DFT results

Co5Pd4Ni (P3m1, no. 156) by PBEsol -> volume 12.3 Å³ per atom
NiTaF6 (I4/mmm) by MACE-MPA-0 (machine-learned potential) -> volume 15.8 Å³ per atom
PbGeS2 (P4/mmm, no. 123) by GAM -> volume 25.7 Å³ per atom
W2Cu (P63/mmc) by r2SCAN -> volume 14.5 Å³ per atom
SrTi3O7 (P21/m, no. 11), uniaxial [100] strain of +1% by rigid-ion Morse (force field) -> volume 12.7 Å³ per atom
TaMo2 (Cmmm, no. 65) by SevenNet-l3i5 (machine-learned potential) -> volume 16.6 Å³ per atom
HfCu2Zn (P4/mmm, no. 123) by PBEsol -> volume 14.3 Å³ per atom
SnSTe (I212121) by SCAN+rVV10 -> volume 33.4 Å³ per atom
ordered VSi0.5Ge0.5 (Pmc21, no. 26) by PBEsol -> volume 13.6 Å³ per atom
Ga5C3N (P63mc) by BEEF-vdW -> volume 12.7 Å³ per atom
V3CrAl2C2 (P3m1, no. 156) by PBEsol -> volume 11.5 Å³ per atom
strontium hydride fluoride (SrHF) (P4/nmm, no. 129) by GAM -> volume 17.1 Å³ per atom
IrPt5 (C2/m, no. 12), 12 GPa by HSE12 -> volume 14.4 Å³ per atom
Mo3InO9 (P6mm, no. 183) by PBEsol -> volume 14.1 Å³ per atom
WRh2Co (Cmcm) by MACE-MPA-0 (machine-learned potential) -> volume 13.6 Å³ per atom
TaAu5 (P4/mmm, no. 123), uniaxial [100] strain of -0.75% by PET-OMat-S (machine-learned potential) -> volume 17.9 Å³ per atom
C5H8O3S2 (P21/c, no. 14), 2 GPa by HSE06+D3 -> volume 9.6 Å³ per atom [expt.: C5H8O3S2 (P21/c) at ambient pressure: volume 11.37 Å³/atom (150 K, diffraction)]
ScCrW4 (Cm), at 3 GPa by PET-OMAD-S (machine-learned potential) -> volume 15.3 Å³ per atom
chalcopyrite copper indium sulfide by PBEsol -> volume 20.8 Å³ per atom [expt.: volume 21.20 Å³/atom (diffraction)]
TaRhCoZn (I-4m2, no. 119) by BEEF-vdW -> volume 14.1 Å³ per atom
W2Mo2Se3Te5 (P3m1, no. 156), under biaxial strain of -1.5% in the (0001) plane by r²SCAN+rVV10 -> volume 23.2 Å³ per atom
FeAu2In (Pmmm), +1.5% uniaxial strain along [100] by PET-OMat-S (machine-learned potential) -> volume 17.6 Å³ per atom
Ag8Li (P-3m1), -2.25% uniaxial strain along [0001] by CHGNet 0.3.0 (machine-learned potential) -> volume 17.5 Å³ per atom
Ba2UCuS6 (Fm-3m) by SevenNet-l3i5 (machine-learned potential) -> volume 24.7 Å³ per atom
ordered Ga0.6Al0.4As (I-4m2, no. 119), under biaxial strain of -2% in the (001) plane by PBEsol -> volume 22.3 Å³ per atom
ordered Cd0.5Mg0.5Se (P3m1, no. 156) by LDA -> volume 26.4 Å³ per atom
kotulskite (palladium monotelluride) by HSEsol -> volume 20.7 Å³ per atom [expt.: volume 21.17 Å³/atom (diffraction)]
YWO4 (I41/a, no. 88), 12 GPa by r2SCAN -> volume 11.5 Å³ per atom
Ag2HfSO6 (R3) by SevenNet-l3i5 (machine-learned potential) -> volume 13.2 Å³ per atom
Nb3WAl2B2 (P3m1, no. 156) by TPSS -> volume 14.8 Å³ per atom
Mn6Ge2P (P-62m, no. 189), FM spin arrangement by r2SCAN (remark: doubtful: it relaxed to a cell whose proportions differ from the given one's by over 8%) -> volume 13.3 Å³ per atom
Ba3Co (Cmmm, no. 65) by HSE06 -> volume 48.3 Å³ per atom